(010) CaCdS₂O₈ surface (No. 38), 10.4 Å film; revPBE+D3; E_vac − E_VBM 7.18 eV
α-quartz SiO₂; GGA-PBE; cell parameter a 5.029 angstrom; unit-cell edge length c 5.518 angstrom; crystallographic density D_x 2.476 g/cm³; average nearest-neighbor distance ⟨d_NN⟩ 1.625 angstrom; shortest nearest-neighbor distance 1.625 angstrom [measured: a = 4.903, c = 5.393 Å (quartz), density = 2.7 g/cm³ (quartz, 298 K)]
TaMoS₂Se₂ (No. 187), Sb incorporated on the Mo sublattice, under -3% of biaxial strain in the (0001) plane (on the ordered crystal's own axes), 1 in 4; DFT-LDA (remark: doubtful); electronic DOS in a window of about ±0.4 eV centered on the Fermi energy 0.584 states/eV per atom
AlB2-type TaB₂ (No. 191); r2SCAN meta-GGA; cell parameter a 3.092 angstrom; unit-cell edge length c 3.313 angstrom [measured: a = 3.098, c = 3.227 Å]
SrF2, (111) film, about 10 Å thick; PBE+D3(BJ); calculated energy band gap 6.27 eV
(101̄0) WAl₅ surface (No. 182), 12.6 Å film; r2SCAN meta-GGA (remark: doubtful: it includes the strain energy of another functional's geometry); surface energy σ 2.22 J m-2
Ge₂SnN₄ (No. 6); MACE-MPA-0 (machine-learned potential); formation energy per atom 0.04 eV/atom
IrPtO₄ (No. 113); SevenNet-0 (machine-learned potential); bulk elastic modulus 236 GPa
Al₂GaBNP₃ (No. 38), O incorporated on the N sublattice, 1 in 4; GGA-PBE (remark: doubtful); net spin magnetic moment per cell 0.109 μ_B; highest spin moment of any atom 0.058 μ_B
LaYGeI2 (R3m), sheet, 1 layer; r2SCAN meta-GGA (remark: doubtful: it includes the strain energy of another functional's geometry); formation energy per atom -1.56 eV/atom
(110) CaC2-type SrC₂ surface, 14.6 Å film; r2SCAN meta-GGA; surface energy σ 0.42 J m-2
(110) LaO surface (No. 225), 5.4 Å film; GGA-PBEsol; average nearest-neighbor distance ⟨d_NN⟩ 2.467 angstrom; film thickness t from the outermost nuclear positions 3.489 angstrom; shortest nearest-neighbor distance 2.426 angstrom
(010) orthorhombic NiGe surface, 7.0 Å film; LDA (VWN) (remark: doubtful: it includes the strain energy of another functional's geometry); surface energy σ 1.79 J m-2
nantokite (CuCl), (110) surface, 11.2 Å film; GGA-PBEsol; electron affinity χ 3.87 eV
SnSi₂CGe₂ (No. 156); MACE-MPA-0 (machine-learned potential); bulk elastic modulus 82 GPa
CaNi₄PbSi₂ (No. 187), neutral antisite Si on the Pb sublattice, 32-atom cell, from the pure elements; GGA-PBE (remark: doubtful: it includes the strain energy of another functional's geometry); formation energy E_f -0.50 eV
ferruccite (NaBF4) (Cmcm), (001) surface, 3.5 Å film; HSE06@PBE; electron affinity χ 1.32 eV
CuPt-ordered In₀.₅Al₀.₅P; HSE06@PBE; calculated lowest direct band-gap energy E_dir 2.392 eV [measured: In0.5Al0.5P (zincblende random alloy, F-43m): smallest direct gap = 2.6 eV (film, low-temperature optical absorption)]
trigonal Se (No. 152), neutral Se self-interstitial, 27-atom cell; PBE+D3(BJ); calculated gap between the highest occupied and lowest unoccupied levels 0.103 eV
Pt₄O₄Se₃S (No. 156); rVV10; formation energy per atom -0.41 eV/atom
LiC12 (P6/mmm), sheet, 2 layers; r2SCAN meta-GGA; work function φ 3.28 eV
(110) Hf₂Ni₃Si₄ surface (No. 64), 9.6 Å film; GGA-PBEsol; work function φ 4.51 eV
(0001) Li₃Ag surface (No. 194), 9.3 Å film; RPBE (remark: doubtful: it includes the strain energy of another functional's geometry); surface energy σ 0.55 J m-2
GaSe, Br incorporated on the Se sublattice in a sheet, 1 in 18; r2SCAN meta-GGA (remark: doubtful: it includes the strain energy of another functional's geometry); substitutional energy 1.55 eV
CuZr₂ (No. 139); GGA-PBEsol; cell parameter a 3.191 angstrom; unit-cell edge length c 11.04 angstrom [measured: a = 3.22, c = 11.183 Å (diffraction)]
WMoSeTe₃ (No. 156), As incorporated on the Te sublattice (site 2 of 3), 1 in 12; GGA-PBE (remark: doubtful: it includes the strain energy of another functional's geometry); substitutional energy 0.53 eV
CrSBr (Pmmn), sheet, 1 layer; HSE03; highest spin moment of any atom 3.038 μ_B
(110) PtPdNi₂ surface (No. 47), 4.3 Å film; GGA-PBE; surface energy σ 1.61 J m-2
(112̄0) In₂AlP₂As surface (No. 156), 6.2 Å film; PET-MAD-S 1.6 (machine-learned potential); surface energy σ 0.74 J m-2
ordered Hf₀.₄Zr₀.₆N (No. 71); PET-OMat-S (machine-learned potential); minimum optical phonon frequency ω_min at the Γ point (imaginary modes negative) 109.8 cm-1
InGaO₃ (No. 161); DFT-LDA (remark: doubtful: it includes the strain energy of another functional's geometry); In₂O₃–Ga₂O₃ mixing energy (R3̄c endmembers as reference) 19.96 meV/atom
Ag₃PdZn₄ (No. 166); SevenNet-0 (machine-learned potential); elastic modulus C44 14.48 GPa; Γ-point frequency of the computational cell's topmost phonon branch 185.0 cm-1; AgZn–PdZn mixing energy (R3̄m endmembers as reference) -15.54 meV/atom